r2SCAN meta-GGA predicts that O$_7$PbW$_2$ (Fmm2) has a crystal density of 8.80 g/cc and an E$_{coh}$ per atom of 5.90 eV/atom.
r2SCAN meta-GGA predicts that Cu$_3$Se$_2$ (P-42$_1$m) has a V/N of 17 Å^3/atom. Measurements on Cu3Se2 (P-421m) find a volume of 17.54 Å³/atom (diffraction).
HSE06 hybrid DFT gives Y2O2(O2) (C2/m) a calculated smallest valence-to-conduction band separation at the same k-point of 5.23 eV, a crystal density of 5.02 g/cc and an E$_{hull}$ (compound itself excluded from the hull) of 132 meV atom⁻¹.
r2SCAN meta-GGA gives As$_4$LiPa$_7$S$_{12}$ (P1) a crystal density of 6.49 g/cc, an E$_{hull}$ (compound itself excluded from the hull) of 98 meV atom⁻¹ and an E$_{coh}$ per atom of 5.44 eV/atom.
r2SCAN meta-GGA predicts that H$_6$RbY$_2$ (I4/mmm) has a V/N of 14 Å^3/atom.
r2SCAN meta-GGA gives Ba$_4$GeTe$_2$ (Cmcm) a crystal density of 4.57 g/cc, an E$_{hull}$ (compound itself excluded from the hull) of 100 meV atom⁻¹ and an E$_{coh}$ per atom of 3.75 eV/atom.
r²SCAN+rVV10 gives Rb$_2$SiTe$_3$ (C2/m) a ΔE$_f$ of -0.8 eV/atom.
r²SCAN+rVV10 gives CY$_3$ (C2/m) a ΔE$_f$ of -0.3 eV/atom.
r2SCAN meta-GGA predicts that NaMnSb (P4/nmm) has a ΔE$_f$ of -0.4 eV/atom.
HSE06+D3 gives NaAgCl2 (P4/mmm) a V/N of 21 Å^3/atom.
r²SCAN+rVV10, averaged at 300 K gives AsS$_3$Tl$_3$ (R3m) a ⟨m$_h$*⟩ of 0.71 m_0.
r²SCAN+rVV10 predicts that Al$_3$La (Pm-3m) (NM calculation) has a ΔE$_f$ of -0.3 eV/atom. As measured, Al3La (P63/mmc) has a formation enthalpy of -176 kJ/mol (powder, direct calorimetry).